{"compound": "Cd2GeO6Zn3", "space_group": "R3", "method": "r²SCAN", "formation enthalpy [eV atom⁻¹]": -1.38}
{"compound": "Ag4LaZn", "space_group": "Cmmm", "method": "LDA", "DOS within ~0.2 eV of EF [states/eV per atom]": 0.623}
{"compound": "CoSe", "space_group": "P6_3/mmc", "method": "GGA-PBEsol", "theoretical bandgap [eV]": 0.00}
{"compound": "NaCaSb", "space_group": "F-43m", "method": "MS2", "atomic volume [Å³/atom]": 33.2}
{"compound": "AuTa", "space_group": "Pmma", "method": "HSE", "DOS within ~0.2 eV of EF [states/eV per atom]": 0.600, "average electron speed at the Fermi level [10⁵ m/s]": 5.177}
{"compound": "AgInSn", "space_group": "Ima2", "method": "GGA-PBEsol", "remark": "doubtful: the k-mesh, or the interpolation on it, may be too coarse", "ω_max(Γ) of the simulation cell [cm^-1]": 169.3}
{"compound": "LaAgCdSb2", "space_group": "P3m1", "system": "at 4 GPa", "method": "HSE", "theoretical lowest direct band-gap energy E_dir [eV]": 1.120}
{"compound": "m-HfO2", "system": "+1% biaxial strain in the (010) plane", "method": "GGA-PBEsol", "theoretical lowest direct band-gap energy E_dir [eV]": 4.036, "observed": "unstrained HfO2 (monoclinic, P21/c): smallest direct gap = 5.61 eV (powder, 300 K, diffuse reflectance)"}
{"compound": "Al2BaSe2Te2", "space_group": "Cccm", "system": "+2% uniaxial strain along [100], other dimensions held", "method": "r²SCAN", "mean distance to the closest neighbouring atom [angstrom]": 2.635, "shortest Ba–X distance (X in the first shell) [angstrom]": 3.544, "maximum first-shell Ba–neighbour separation r_max [angstrom]": 3.591}
{"compound": "Cs2GaInSe4", "space_group": "C2", "method": "LDA", "electron effective mass m* [m₀]": 0.24}
{"compound": "NiGaP", "space_group": "F-43m", "method": "MACE-MPA-0 (machine-learned potential)", "G_VRH [GPa]": 22.67, "polycrystalline Young's modulus (Hill) [GPa]": 63.18, "C11 [GPa]": 128.6, "C12 [GPa]": 84.00, "C44 [GPa]": 22.91, "νH": 0.394}
{"compound": "Pb3SSnTe3", "space_group": "R3m", "system": "-2% uniaxial strain along [0001]", "method": "HSE", "average strain perpendicular to the loading direction [%]": 0.606}